Computed values

crystal, space group, system, theory, remark, highest-frequency Γ mode without LO–TO splitting [cm^-1], experiment
VSe₂ (vanadium diselenide), -, atomically thin sheet, CHGNet 0.3.0 (machine-learned potential), without LO-TO splitting, 210, -
alarsite (aluminum arsenate), -, -, SevenNet-l3i5 (machine-learned potential), without LO-TO splitting, 959, -
wurtzite indium nitride, -, -, SevenNet-0 (machine-learned potential), without LO-TO splitting, 532, "InN (F-43m): highest zone-centre phonon 457 cm⁻¹ (film, Raman scattering)"
NaAs, P4/mmm, -, PBE, without LO-TO splitting, 206, -
YHf2TaO8, I-4, -, MACE-MPA-0 (machine-learned potential), without LO-TO splitting, 781, -
Sb₂S₃ (antimony trisulfide), -, atomically thin sheet, PBE, without LO-TO splitting, 280, -
MgLiBi, P4/nmm, -, PET-OMat-S (machine-learned potential), without LO-TO splitting, 319, -
K₂TaNbO₆, P4/mmm, ε_biax = +1% in the (001) plane, PBEsol, without LO-TO splitting, 829, -
ThSb2, P4/nmm, -, PBEsol, without LO-TO splitting, 145, -
LaLuF₆, P2/m, -, PBEsol, without LO-TO splitting, 448, -
Ba₂Hf₇S₁₆, R-3, -, SevenNet-l3i5+D3(BJ) (machine-learned potential), without LO-TO splitting, 393, -
tetradymite-type Sb₂SeTe₂, -, ε_biax = -1.6% in the (0001) plane, vdW-DF-C09, without LO-TO splitting, 189, "unstrained Sb2SeTe2 (rhombohedral tetradymite-type, R-3m): highest zone-centre phonon 168 cm⁻¹ (300 K, polarised micro-Raman)"